Calculated properties

With hybrid DFT (HSE06), we obtain for Ag₂LaZn (R3̄m) (remark: without LO-TO splitting) a highest optical phonon frequency at Γ of 145 1/cm.

With hybrid DFT (HSE06), we obtain for Sn₂Rh (Fm3̄m) (+2% biaxial strain parallel to (001)) an average volume per atom of 21.4 A^3/atom. In experiments on unstrained Sn2Rh (I4/mcm), the volume is 19.37 Å³/atom (diffraction).

With DFT (r2SCAN), we obtain for Ni₂TiSi₂ (P4/mbm) a D(E) averaged from about 0.2 eV below to about 0.2 eV above EF of 0.524 states/eV per atom, a largest atomic spin magnetic moment of 0.000 μB and a spin polarization around the Fermi energy of 0.28 %.

With MACE-MPA-0+D3(BJ) (machine-learned potential), we obtain for MgIn2SnAs4 (I-42m) a stiffness matrix element C44 of 26.79 GPa, a Poisson's ratio (Voigt–Reuss–Hill average) of 0.359, a longitudinal wave speed cL in a polycrystal of 4.084 km s⁻¹, an isotropic aggregate VS of 1.917 km s⁻¹ and an elastic Debye temperature θD of 211.3 K.

With DFT (r2SCAN), we obtain for InTlK₂Cl₈ (I4̄) an average volume per atom of 30.5 A^3/atom.

Calculations on rhombohedral Sb2Te3 (R-3m) (+1.2% shear strain between [1-100] and [11-20]) with DFT-LDA yield an E_strained − E_unstrained of 0.421 meV per atom and a τ of 0.368 GPa.

Calculations on As₅P₃ (P1) with rVV10 yield a GH of 15.85 GPa, a polycrystalline Young's modulus (Hill) of 40.81 GPa, a highest Γ-point phonon frequency of the simulation cell of 341.2 1/cm, a mixing enthalpy (reference states: P and As, both in space group Cmce) of 35.46 meV per atom and a Poisson's ratio (Voigt–Reuss–Hill average) of 0.287.

With GFN1-xTB (tight binding), we obtain for ordered Sn₀.₅Ge₂.₅C (R3m) (+1.5% biaxial strain parallel to (0001)) an average volume per atom of 19.9 A^3/atom.